At the a fit to the RPA's screening (on r2SCAN's bands) level, Rb6K2Na3InAl4F24 [R-3m] shows an inverse range of the dielectric screening of 1.39 Å⁻¹. According to HSE06, Na2AcNiAl21O35 [P-1] has a calculated Eg of 5.09 eV. At the r2SCAN level, the (001) surface of TaNbC2 [I41/amd] shows a surface energy σ of 1.56 J/m^2. According to r2SCAN, Ni7Ge [Fm-3m] has a volume of 10.8 Å3/atom. At the r2SCAN level, triclinic Ti3B8O6N8 [P-1, No. 2] shows a volume of 9.9 Å3/atom. At the r2SCAN+rVV10 level, orthorhombic SnSeS [Pnma, No. 62] shows a bulk elastic modulus of 51 GPa. At the r2SCAN+rVV10 level, trigonal Mg3CH3Br5 [P31m, No. 157] shows a calculated density of 3.53 g/cm3, a decomposition energy (negative if stable) of 56 meV atom⁻¹ and an atomisation energy per atom of 3.40 eV/atom. According to r2SCAN, a (001)-oriented tetragonal Zr2O3 surface [P42/nmc, No. 137] has a surface energy σ of 1.45 J/m^2. According to r2SCAN, a (001)-oriented orthorhombic NiHf surface [Pnma, No. 62] (no spin) has a surface energy σ of 2.13 J/m^2. At the r2SCAN level, tetragonal GaNaSi2O6 [I41/a, No. 88] shows a calculated density of 2.97 g/cm3, a decomposition energy (negative if stable) of 42 meV atom⁻¹ and an atomisation energy per atom of 5.68 eV/atom. According to vdW-DF3-opt2, YInSe3 [R3m] has a calculated density of 5.15 g/cm3 and a decomposition energy (negative if stable) of 31 meV atom⁻¹. According to RPBE, a (110)-oriented orthorhombic Ni4LuSi surface [Cmmm, No. 65] (remark: on the LuNi side of (110), nearest to Ni) has a RPBE energy barrier for dissociative chemisorption of N2(g) of 0.58 eV, a DFT-RPBE N2 dissociation barrier relative to the adsorbed molecule of 1.50 eV, a RPBE transition-state energy for N2 dissociation of 0.58 eV and a RPBE energy of N2 fragments coadsorbed on neighboring sites of -0.13 eV. According to r2SCAN, rhombohedral TiBe5N4 [R3m, No. 160] has an enthalpy of formation of -1.22 eV/atom. According to r2SCAN, tetragonal Mn5B2As [I4/mcm, No. 140] (elements: metals) has an energy cost of the most favourable interchange of two atoms of different species of 2.22 eV. At the r2SCAN level, monoclinic NbHf3Si6As2 [C2/m, No. 12] shows a net magnetization of 0.00 μ_B/atom. According to r2SCAN, orthorhombic Ir2Mo [Cmcm, No. 63] has a net magnetization of 0.00 μ_B/atom. According to r2SCAN, a (100)-oriented monoclinic NiLaN3 surface [C2/m, No. 12] (no spin) has a surface energy σ of 0.33 J/m^2. At the HSE06 level, HfZrO4 [P-4m2] shows a calculated minimum direct band gap of 6.05 eV, a calculated density of 8.31 g/cm3 and a decomposition energy (negative if stable) of 42 meV atom⁻¹. At the r2SCAN level, tetragonal Nb2Ta7KC9 [P4/mmm, No. 123] shows an enthalpy of formation of -0.55 eV/atom. According to r2SCAN, Hf2TaOs4In [P4/mmm] has a calculated density of 17.63 g/cm3, a decomposition energy (negative if stable) of 54 meV atom⁻¹, an atomisation energy per atom of 7.39 eV/atom and an electronic DOS g(EF) of 0.04 per eV per atom. According to r2SCAN+rVV10, BiO2 [Pna21] has a volume of 14.5 Å3/atom. When BiO2 (P21/m) is measured, the volume is 23.80 Å³/atom (298 K, diffraction). According to r2SCAN+rVV10, orthorhombic Zn11Ni8CaGe4 [Imm2, No. 44] has a modulus of rigidity of 47 GPa and a tensile modulus of 127 GPa. According to r2SCAN, WP12O24 [P-1] has a calculated density of 3.31 g/cm3, a decomposition energy (negative if stable) of 65 meV atom⁻¹ and an atomisation energy per atom of 5.05 eV/atom. According to r2SCAN, a (112)-oriented monoclinic IrAlLa2O6 surface [P21/c, No. 14] has an ionisation energy of 4.80 eV.